{"formula": "bismuth(III) iodide (BiI₃)", "sg": "P-31m", "xc": "PBE+D3", "V/N [Å^3/atom]": 45.2, "lab value": "BiI3 (R-3): volume 42.23 Å³/atom (diffraction)"}
{"formula": "Sc2Y2AlN5", "sg": "R3m", "case": "+1.5% biaxial strain in the (0001) plane", "xc": "PET-OMAD-S (machine-learned potential)", "V/N [Å^3/atom]": 12.1}
{"formula": "Pb₂SeSO₆", "sg": "Pm", "xc": "SevenNet-0 (machine-learned potential)", "V/N [Å^3/atom]": 16.2}
{"formula": "V2W3", "sg": "C2/m", "case": "+2.4% uniaxial strain along [001]", "xc": "PET-MAD-S 1.6 (machine-learned potential)", "V/N [Å^3/atom]": 15.2}
{"formula": "NbBa₂ScO₆", "sg": "P4/mmm", "xc": "SevenNet-l3i5 (machine-learned potential)", "V/N [Å^3/atom]": 14.6}
{"formula": "Be₃Cd₃SSe₅", "sg": "P3m1", "xc": "PET-MAD-S 1.6+D3(BJ) (machine-learned potential)", "V/N [Å^3/atom]": 21.8}
{"formula": "NaCl-type strontium monoxide", "xc": "DFT-PBEsol", "V/N [Å^3/atom]": 16.8, "lab value": "volume 17.01 Å³/atom (diffraction)"}
{"formula": "Mo₃NbS₈", "sg": "Pmm2", "case": "(010) in-plane biaxial strain of -1.2%", "xc": "PBE+D3(BJ)", "V/N [Å^3/atom]": 17.1}
{"formula": "spinel cobalt rhodium oxide", "xc": "PET-OMat-S+D3(BJ) (machine-learned potential)", "V/N [Å^3/atom]": 11.1}
{"formula": "HgGeSb₂Te₅", "sg": "P3m1", "xc": "rev-vdW-DF2", "V/N [Å^3/atom]": 30.2}
{"formula": "rhombohedral BaTiO3", "sg": "R3m", "xc": "PBEsol+U", "remark": "doubtful", "V/N [Å^3/atom]": 13.0, "lab value": "volume 12.84 Å³/atom (diffraction)"}
{"formula": "rutile (titanium(IV) oxide)", "xc": "revPBE", "V/N [Å^3/atom]": 10.8, "lab value": "volume 10.38 Å³/atom (diffraction)"}
{"formula": "GeSi2", "sg": "P-3m1", "case": "-1.2% uniaxial strain along [1-100]", "xc": "rSCAN", "V/N [Å^3/atom]": 20.8}
{"formula": "NiPtGeSi", "sg": "Pm", "xc": "DFT-PBE", "V/N [Å^3/atom]": 14.6}
{"formula": "C15 ZrMo2", "sg": "Fd-3m", "case": "+1.6% biaxial strain in the (001) plane", "xc": "DFT-PBEsol", "V/N [Å^3/atom]": 18.0, "lab value": "unstrained ZrMo2 (Fd-3m): volume 18.36 Å³/atom (diffraction)"}
{"formula": "Zn₅MgO₆", "sg": "P-4m2", "xc": "SevenNet-l3i5 (machine-learned potential)", "V/N [Å^3/atom]": 12.4}